DFT results

According to DFT-LDA, Sr6AgPt (space group R-3) has a theoretical bandgap of 0.00 eV.
According to DFT (r2SCAN), orthorhombic BaLaAuTe3 (space group Cmcm) has a theoretical bandgap of 1.05 eV.
At the hybrid DFT (HSE06) level, rhombohedral Ag3Mn3VS8 (space group R-3m) ((0001) plane strained biaxially by +0.75%) shows a theoretical bandgap of 0.00 eV.
At the HISS level, tetragonal Pt4AuNi5 (space group P4/mmm) (magnetic ordering: ferromagnetic) shows a theoretical bandgap of 0.00 eV.
At the r2SCAN+D3(BJ)-ATM level, AlB2 (space group P6/mmm) shows a theoretical bandgap of 0.00 eV.
At the hybrid DFT (HSE06) level, Rb2O8IBr (space group I-4m2) shows a theoretical bandgap of 4.71 eV.
At the hybrid DFT (HSE06) level, monoclinic Sr6AsP2At3 (space group C2/c) shows a theoretical bandgap of 2.32 eV.
At the r2SCAN+rVV10 level, trigonal VS2 (space group P-3m1) shows a theoretical bandgap of 0.00 eV.
According to HSE12, Hg2Cd3S3Se2 (space group Imm2) has a theoretical bandgap of 1.39 eV.
According to DFT (r2SCAN), orthorhombic Cu2ZnSnS4 (space group Ama2) has a theoretical bandgap of 0.20 eV.
At the HSE06+D3(BJ) level, hexagonal TiSe2 (space group P63mc) (-3% equibiaxial strain in (0001), other strain components zero) shows a theoretical bandgap of 0.00 eV. When unstrained TiSe2 (1T, normal state (1x1x1), P-3m1) is measured, the band gap is 0.08 eV (300 K, ARPES).
According to DFT (PBEsol), cubic La6In2C (space group Fm-3m) (at a pressure of 3 GPa) has a theoretical bandgap of 0.00 eV.
According to HSE06+D3, rhombohedral InGaS3 (space group R3m) has a theoretical bandgap of 1.24 eV. In the lab, InGaS3 (P61) shows a band gap of 2.73 eV (imaging spectroscopic ellipsometry).
At the r2SCAN+rVV10 level, triclinic C6H16Cu2N2O12 (space group P-1) (at a pressure of 1.5 GPa) shows a theoretical bandgap of 0.47 eV.
At the DFT (PBEsol) level, orthorhombic PtNi2Cu3 (space group Amm2) (+1.12% shear, axes [001] and [100]) shows a theoretical bandgap of 0.00 eV.
At the vdW-DF3-opt2 level, trigonal Nb2ZrSeTe5 (space group P3m1) shows a theoretical bandgap of 0.00 eV.
At the DFT (PBEsol) level, tetragonal TaNi6Si (space group P4/mmm) (at the lattice parameters of TaNi6Ga) shows a theoretical bandgap of 0.00 eV.
According to GW (G₀W₀@r2SCAN), rhombohedral Sr4N2HCl (space group R-3m) has a theoretical bandgap of 2.94 eV.
According to PBEsol+DMFT, NiZnC4N4 (space group P42/mcm) (at 9 GPa) has a theoretical bandgap of 3.71 eV.
At the DFT-LDA level, tetragonal MnAu (space group P4/mmm) (at the lattice parameters of MnPd) shows a theoretical bandgap of 0.00 eV. Experiment gives unstrained MnAu (phase not stated) a band gap of 0 eV (metallic, no gap).
At the rev-vdW-DF2 level, CdGeI4 (space group C2/m) (at 6 GPa) shows a theoretical bandgap of 1.48 eV.
According to DFT (r2SCAN), Cu3SbSe4 (space group Pc) has a theoretical bandgap of 0.00 eV. In experiments on Cu3SbSe4 (stannite type, I-42m), the band gap is 0.3 eV (298 K).
According to sX-LDA, monoclinic GeBiSbSe4 (space group Pm) (ordered Pm structure with 56% unlike-atom pairs) has a theoretical bandgap of 0.33 eV.
According to HISS, tetragonal Zr3Pt4Sb4 (space group I-42m) has a theoretical bandgap of 1.66 eV.
At the DFT (r2SCAN) level, monoclinic Ag2HgSiS2Se2 (space group C2) shows a theoretical bandgap of 0.64 eV.
According to hybrid DFT (HSE06), rhombohedral Pb2CoTeO6 (space group R-3) has a theoretical bandgap of 3.50 eV.
According to DFT (PBEsol), trigonal Ag2ClI (space group P3m1) (uniaxial strain ∥ [11-20]: +0.5%) has a theoretical bandgap of 0.81 eV.
According to BLYP, TaNiPt (space group C2/m) (at 4.5 GPa) has a theoretical bandgap of 0.00 eV.
At the hybrid DFT (HSE06) level, tetragonal Y2Pt2In (space group P4/mbm) ((001) plane strained biaxially by +1.5%) shows a theoretical bandgap of 0.00 eV.
At the PBEsol+DMFT level, trigonal Hf2SnV2S10 (space group P-3m1) (at the lattice parameters of Hf2SnV2Se10) shows a theoretical bandgap of 0.00 eV.
According to DFT (PBEsol), monoclinic Li2AgTaSeS3 (space group Cm) (ordered Cm structure with 50% unlike-atom pairs) has a theoretical bandgap of 0.63 eV.
At the hybrid DFT (HSE06) level, LaInCaTe3 (space group Cmcm) shows a theoretical bandgap of 1.66 eV.